r2SCAN meta-GGA gives SnGeSi₂C₂ (I4̄m2, No. 119) ((1,1) superlattice) a calculated density of 4.683 g/cm³, an average nearest-neighbour interatomic distance of 2.103 Å, a lattice constant a of 3.102 Å, a c lattice constant of 20.01 Å, an average distance from Ge to its 4 nearest neighbors of 1.958 Å and an average distance from Sn to its 4 nearest neighbors of 3.102 Å. r2SCAN meta-GGA predicts that ZrTaC₂ (R3̄m, No. 166) ((2,2) superlattice) has a calculated density of 10.24 g/cm³, an average nearest-neighbour interatomic distance of 2.272 Å, a lattice constant a of 3.237 Å, a c lattice constant of 31.78 Å, an average distance from Ta to its 6 nearest neighbors of 2.251 Å and an average distance from Zr to its 6 nearest neighbors of 2.331 Å. DFT (PBEsol) predicts that Ir4Co3Ni3 (P4/mmm) (1 + 1 superlattice) has a calculated density of 15.61 g/cm³, an average nearest-neighbour interatomic distance of 2.525 Å, a lattice constant a of 2.612 Å, a c lattice constant of 17.49 Å, an average distance from Ni to its 12 nearest neighbors of 2.561 Å and an average distance from Co to its 12 nearest neighbors of 2.556 Å. r2SCAN meta-GGA predicts that RbCu₂Cl₂I (P2₁/m, No. 11) has a calculated density of 4.215 g/cm³, an average nearest-neighbour interatomic distance of 2.566 Å, a lattice constant a of 7.472 Å, a lattice parameter b of 5.316 Å, a c lattice constant of 8.728 Å and a β (conventional cell) of 111.1 °. When ZrNi2Si2 (I4/mmm) is measured, a = 3.75, c = 9.68 Å (diffraction). r2SCAN meta-GGA predicts that ZrNi₂Si₂ (I4/mmm, No. 139) has a calculated density of 6.486 g/cm³, an average nearest-neighbour interatomic distance of 2.381 Å, a lattice constant a of 3.752 Å, a c lattice constant of 9.629 Å and an average distance from Zr to its 16 nearest neighbors of 2.974 Å. r2SCAN meta-GGA predicts that BaAu₂AlGa (Pmm2, No. 25) ((1,1) superlattice) has a calculated density of 9.160 g/cm³, an average nearest-neighbour interatomic distance of 2.820 Å, a lattice constant a of 4.645 Å, a lattice parameter b of 4.647 Å, a c lattice constant of 10.55 Å and an average distance from Ga to its 4 nearest neighbors of 2.667 Å. r2SCAN meta-GGA predicts that TaWRh4Ni2 (Amm2) (3 + 3 superlattice) has a calculated density of 13.73 g/cm³, an average nearest-neighbour interatomic distance of 2.616 Å, a lattice constant a of 12.87 Å, a lattice parameter b of 5.412 Å, a c lattice constant of 9.315 Å and an average distance from Ta to its 12 nearest neighbors of 2.691 Å. r2SCAN meta-GGA predicts that Cu₅Au₅Sn₂ (P2, No. 3) ((1,1) superlattice) has a calculated density of 13.45 g/cm³, an average nearest-neighbour interatomic distance of 2.708 Å, a lattice constant a of 5.405 Å, a lattice parameter b of 4.711 Å, a c lattice constant of 7.489 Å and a β (conventional cell) of 94.25 °. DFT (PBEsol) predicts that TaTeS3 (Ama2) has a calculated density of 5.279 g/cm³, an average nearest-neighbour interatomic distance of 2.472 Å, a lattice constant a of 6.391 Å, a lattice parameter b of 8.586 Å, a c lattice constant of 9.279 Å and an average distance from S to its 3 nearest neighbors of 2.515 Å. r2SCAN meta-GGA predicts that Cr₄BC (P4/mbm, No. 127) ((2,2) superlattice) has a calculated density of 7.082 g/cm³, an average nearest-neighbour interatomic distance of 2.103 Å, a lattice constant a of 5.034 Å, a c lattice constant of 8.543 Å, an average distance from B to its 10 nearest neighbors of 2.141 Å and an average distance from C to its 10 nearest neighbors of 2.165 Å. r2SCAN meta-GGA predicts that NiPtAu₂Ag₄ (Pc, No. 7) ((2,2) superlattice) has a calculated density of 13.80 g/cm³, an average nearest-neighbour interatomic distance of 2.770 Å, a lattice constant a of 9.470 Å, a lattice parameter b of 5.638 Å, a c lattice constant of 4.931 Å and a β (conventional cell) of 99.59 °. r2SCAN meta-GGA predicts that Y₂Ag₂SiGe (P3̄m1, No. 164) ((2,2) superlattice) has a calculated density of 6.518 g/cm³, an average nearest-neighbour interatomic distance of 2.743 Å, a lattice constant a of 4.398 Å, a c lattice constant of 15.04 Å, an average distance from Si to its 3 nearest neighbors of 2.539 Å and an average distance from Ge to its 3 nearest neighbors of 2.539 Å. r2SCAN meta-GGA predicts that TiNb (P6̄m2, No. 187) ((1,1) superlattice) has a calculated density of 6.542 g/cm³, an average nearest-neighbour interatomic distance of 2.913 Å, a lattice constant a of 2.913 Å, a c lattice constant of 4.863 Å, an average distance from Ti to its 12 nearest neighbors of 2.935 Å and an average distance from Nb to its 12 nearest neighbors of 2.935 Å. In experiments on TiS (P63/mmc), the density is 4.57 g/cm³ (x-ray) and a = 3.305, c = 6.36 Å. r2SCAN meta-GGA gives NiAs-type titanium monosulfide a calculated density of 4.477 g/cm³, an average nearest-neighbour interatomic distance of 2.476 Å, a lattice constant a of 3.266 Å, a c lattice constant of 6.417 Å and an average distance from S to its 6 nearest neighbors of 2.476 Å. DFT (PBEsol) gives Co2PtPdCuSi (Pmm2) (1 + 1 superlattice) a calculated density of 10.18 g/cm³, an average nearest-neighbour interatomic distance of 2.360 Å, a lattice constant a of 3.848 Å, a lattice parameter b of 3.895 Å, a c lattice constant of 5.561 Å and an average distance from Si to its 8 nearest neighbors of 2.354 Å. DFT (PBEsol) gives Zr₂Sc₂Co₃Ga (P4/mmm, No. 123) ((4,4) superlattice) a calculated density of 6.796 g/cm³, an average nearest-neighbour interatomic distance of 2.708 Å, a lattice constant a of 3.097 Å, a c lattice constant of 26.44 Å, an average distance from Sc to its 13 nearest neighbors of 2.869 Å and an average distance from Zr to its 13 nearest neighbors of 2.896 Å.